We ran r²SCAN on a (010)-oriented surface of InGaPAs (space group Cm) (6.2 Å thick film) and found that its ionization potential (IP) is 5.57 eV.
When a (110) surface slab of GaAlN2 (film thickness ~10 Å, {100}-oriented with respect to the parent cubic axes, B in place of the outermost Al) is calculated with GGA-PBEsol, the E_vac − E_F is 5.12 eV.
When W substituting for Mo in TiMoAg2Al4 (space group P4/mmm) (1/4 substitution) is calculated with MACE-MPA-0 (machine-learned potential), the ΔE_sub is 0.92 eV.
When the (110) surface of zinc-blende GaN (space group F-43m) (9.7 Å film) is calculated with r²SCAN, the CBM depth below vacuum is 4.19 eV. Experiment gives GaN (P63mc) an electron affinity of 4.1 eV.
When a neutral Si-on-Ge antisite in Hf2V2GeSi (space group P4mm) (24-atom cell) is calculated with DFT-LDA, the density of states within about 0.4 eV of the Fermi energy is 0.468 states/eV per atom.
We ran GGA-PBE on Zr2AsP3S12 (space group Pm) and found that its ρ_calc is 2.586 g cm⁻³, its ⟨d_NN⟩ is 2.125 Å, its unit cell dimension a is 6.911 Å, its b-axis length is 9.560 Å, its unit cell dimension c is 7.148 Å and its interaxial angle β in the conventional cell is 91.91 degrees.
We ran PBEsol0 on Pb2ZrTiO6 (space group Pmm2) and found that its calculated energy band gap is 4.36 eV.
We ran GGA-PBEsol on a (010)-oriented surface of MgZn3O4 (space group Cm) (4.9 Å thick film) and found that its CBM depth below vacuum is 3.96 eV.
When diamond-cubic Ge (space group Fd-3m) is calculated with GGA-PBE, the unit cell dimension a is 5.763 Å, the ρ_calc is 5.040 g cm⁻³, the ⟨d_NN⟩ is 2.496 Å and the mean interatomic distance between germanium and its 4 nearest neighbouring atoms is 2.496 Å. As measured, it has a = 5.658 Å (diamond cubic, literature value) and a density of 5.323 g/cm³ (at STP).
When TiCl4 (space group C2/c) is calculated with PBE+D3(BJ) (remark: doubtful), the hole conductivity effective mass (directional harmonic mean) is 1.443 m_0.
We ran r²SCAN on antifluorite Na2S (space group Fm-3m) and found that its calculated energy band gap is 3.11 eV.
We ran MACE-MPA-0 (machine-learned potential) on Ru3Ni (space group Cmc21) (remark: without LO-TO splitting) and found that its highest Γ-point phonon frequency is 216 1/cm.
When a neutral vacant Te site in CdTe (space group P3m1) (36-atom host supercell) is calculated with GGA-PBEsol, the average displacement of first-nearest-neighbor atoms away from the defect site is -0.365 Å and the maximum host-atom displacement Δr_max is 1.427 Å.
We ran PBE+D3 on a (100)-oriented surface of MgHg4S5 (space group I-4m2) (6.2 Å thick film) and found that its CBM depth below vacuum is 3.94 eV.
When Sc4AlN5 (space group Immm) is calculated with LAK (remark: doubtful: it includes the strain energy of another functional's geometry), the E_form is -1.87 eV per atom.
We ran GGA-PBEsol on a (11-20)-oriented surface of Si2CGe (space group P3m1) (3.4 Å thick film) and found that its surface energy is 0.52 J m-2.
When a neutral vacant N site (site 4 of 6) in ScInN2 (space group P3m1) (36-atom host supercell) is calculated with vdW-DF, the calculated widest band gap in the vicinity of the Fermi level is 0.608 eV and the calculated E_gap (HOMO-LUMO) is 0.000 eV.
We ran DFT-LDA on LiBiCl4 (space group C2/m) and found that its volume is 23.5 A^3/atom.
When C substituting for N (site 2 of 4) in GeSi2N4 (space group P21/m) (6.25% C doping) is calculated with GGA-PBEsol, the total magnetization of the cell is 1 μ_B and the largest on-site spin moment is 0.531 μ_B.
When a neutral Se vacancy (site 1 of 2) in GaSe (space group P-6m2) (32-atom cell) is calculated with optB86b-vdW, the calculated widest band gap in the vicinity of the Fermi level is 0.318 eV and the calculated E_gap (HOMO-LUMO) is 0.188 eV. In experiments on undoped GaSe (P-6m2), the band gap is 2.0 eV (300 K).
We ran GGA-PBE on a neutral vacant F site (next to 1 Mg and 2 Zn) in MgZnF4 (space group Cmmm) (-2% biaxial strain in the (001) plane ({001} in the parent tetragonal cell), 24-atom supercell, referenced to the pure elements) (remark: doubtful: a missing or small moment may come from starting with too little spin, or none) and found that its energy of formation is 5.69 eV.
We ran LAK on a neutral vacant Al site (site 4 of 4) in WPt6Al6 (space group Cm) (relative to the pure elements, supercell of 26 atoms) (remark: doubtful: it includes the strain energy of another functional's geometry) and found that its energy of formation is 1.99 eV.
When ZrGeSi4N8 (space group Pm) is calculated with PET-MAD-S 1.6+D3(BJ) (machine-learned potential), the highest Γ-point phonon frequency of the simulation cell is 1108 1/cm.
When TiNbAl6 (space group C2/m) is calculated with r²SCAN, the unit cell dimension a is 9.403 Å, the b-axis length is 3.823 Å and the unit cell dimension c is 7.661 Å.